[DFT (PBEsol)] MoRh [No. 187]: atomic volume = 14.3 A^3/atom
[DFT (PBEsol)] AlB3Mo [No. 8]: DOS near E_F (about ±0.2 eV) = 0.070 states/eV per atom
[GFN1-xTB (tight binding)] ordered Sn0.2Si0.8C [No. 156], -1% [1-100] uniaxial strain: atomic volume = 11.6 A^3/atom
[BLYP+D3] ordered Cd0.25Zn0.75Se0.5Te0.5 [No. 6]: CBM effective mass = 0.08 mₑ
[rigid-ion Morse (force field)] ordered Zn2Sn0.5Si0.5O4 [No. 82], (110) in-plane biaxial strain of -0.5%: atomic volume = 12.3 A^3/atom
[DFT (PBEsol)] B8MoNbZr2 [No. 47]: formation energy = -0.82 eV/atom
[r2SCAN meta-GGA] MoN [P63/mmc], -2.4% biaxial strain in the (0001) plane: calculated E_g = 0.00 eV; vs measured: unstrained MoN (phase not stated): band gap = 0 eV (a metal, no gap)
[DFT (PBEsol)] Ag3Cu3Sn2 [No. 6], (001) in-plane biaxial strain of -1.5%: atomic volume = 15.9 A^3/atom
[DFT (PBE)] Sc4PO4Cl [C2/m]: atomic volume = 16.6 A^3/atom
[PBE+D3(BJ)] ordered WS1.25Te0.75 [No. 6], 3 GPa: atomic volume = 19.0 A^3/atom
[DFT (PBEsol)] NiTi2 [No. 227], 1.5 GPa (remark: doubtful: the cell may not be fully relaxed): atomic volume = 14.3 A^3/atom; vs measured: NiTi2 (Fd-3m) at ambient pressure: volume = 14.94 Å³/atom (diffraction)
[DFT (PBE)] CuFeRe2 [No. 25], -2.4% [001] uniaxial strain: net magnetization = 0.34 μ_B/atom
[r2SCAN meta-GGA] Hf5N8Si [No. 82]: calculated smallest valence-to-conduction band gap at the same k-point = 2.198 eV
[r2SCAN+D3(BJ)] AsBiNa6 [No. 187]: calculated smallest valence-to-conduction band gap at the same k-point = 0.308 eV
[r2SCAN meta-GGA] Ga2Sr [No. 191]: lattice constant a = 4.308 Å, c-axis lattice parameter = 4.790 Å, density = 4.899 g/cc, mean nearest-neighbour (NN) spacing = 2.809 Å; vs measured: a = 4.345 Å (AlB2 type)
[PBE+D3(BJ)] Hf3Te10V2 [No. 164]: atomic volume = 26.4 A^3/atom
[DFT-LDA] C12LaSr [No. 123]: calculated E_g = 0.00 eV
[DFT (PBE)] InAlNSb [R3m], -1.5% uniaxial strain along [1-100]: lattice constant a = 3.903 Å, c-axis lattice parameter = 19.94 Å, density = 5.191 g/cc, mean nearest-neighbour (NN) spacing = 2.168 Å, shortest bond length from N to its first coordination sphere = 1.866 Å, longest N bond length in the first coordination shell = 1.866 Å
[DFT (PBEsol)] Co5NbTa2Ti2 [No. 123]: DOS near E_F (about ±0.2 eV) = 1.145 states/eV per atom
[DFT (PBEsol)] C5TiW3Zr [No. 160], (0001) in-plane biaxial strain of +1.2%: lattice constant a = 3.151 Å, c-axis lattice parameter = 37.59 Å, density = 11.56 g/cc, mean nearest-neighbour (NN) spacing = 2.188 Å, shortest bond length from Zr to its first coordination sphere = 2.277 Å, longest Zr bond length in the first coordination shell = 2.319 Å
[LDA (VWN)] CoGe [No. 166], (11-20) in-plane biaxial strain of +1%: DOS near E_F (about ±0.2 eV) = 0.934 states/eV per atom, average band velocity magnitude at E_F = 3.161 10⁵ m/s, largest single-site spin moment (m_max) = 0.001 μ_B
[DFT-LDA] Al2P3Tl [No. 119]: hole conductivity effective mass (directional harmonic mean) = 0.225 mₑ, VRH shear modulus G = 40.36 GPa, isotropic Young's modulus in the Voigt–Reuss–Hill (VRH) scheme = 103.4 GPa, c11 = 143.2 GPa, c12 = 35.37 GPa
[Stillinger-Weber (force field)] ordered Cd0.4Hg0.4Zn0.2Te [No. 160], (0001) in-plane biaxial strain of +0.75%: elastic strain energy = 0.932 meV per atom, direction-averaged in-plane stress σ_ip (positive for tension) = 0.602 GPa
[DFT (PBEsol)] CN2Ta3 [No. 25]: atomic volume = 11.5 A^3/atom
[MACE-MPA-0 (machine-learned potential)] O4TiV [No. 119], (110) in-plane biaxial strain of -2%: atomic volume = 11.4 A^3/atom
[r2SCAN+rVV10] Cl2Co, 2D form: net magnetization = 1.00 μ_B/atom
[DFT-LDA] zinc-blende CdS [F-43m]: polycrystalline Poisson's ratio ν (Hill average) = 0.370, polycrystalline longitudinal elastic wave velocity v_l = 4.247 km s⁻¹, polycrystalline shear wave velocity = 1.927 km s⁻¹, Debye temperature Θ_D from the average sound velocity = 223.0 K; vs measured: CdS (P63mc): longitudinal speed of sound = 4.5 km/s (single crystal, 300 K, piezoelectrically active mode), transverse speed of sound = 1.76 km/s; CdS (hexagonal, P63mc): Poisson's ratio = 0.38 (293 K, polycrystal average from single-crystal data), Debye temperature = 215 K
[r2SCAN meta-GGA] MgCu4Sn [F-43m], +2% uniaxial strain along [110]: DOS near E_F (about ±0.2 eV) = 0.145 states/eV per atom, elastic strain energy = 2.799 meV per atom, uniaxial tensile stress (negative in compression) = 3.274 GPa
[r2SCAN meta-GGA] NbAs [I41md]: density = 7.925 g/cc, mean nearest-neighbour (NN) spacing = 2.624 Å, lattice constant a = 3.457 Å, c-axis lattice parameter = 11.77 Å, mean bond length between the As site and its 6 nearest neighbours = 2.627 Å; vs measured: density = 7.93 g/cm³ (tetragonal), a = 3.449, c = 11.665 Å
[DFT (PBEsol)] NbO4V [No. 115]: net magnetization = 0.33 μ_B/atom
[PET-OMat-S+D3(BJ) (machine-learned potential)] Al6GaP7 [No. 119] (remark: without LO-TO splitting): maximum zone-center phonon frequency (no LO-TO splitting) = 491 cm⁻¹
[DFT-LDA] Cd2MgO6Zn3 [No. 156], (0001) biaxial strain, ε_∥ = +2%, ε_⊥ = 0: mean nearest-neighbour (NN) spacing = 1.986 Å, shortest bond length from O to its first coordination sphere = 1.930 Å, longest O bond length in the first coordination shell = 2.196 Å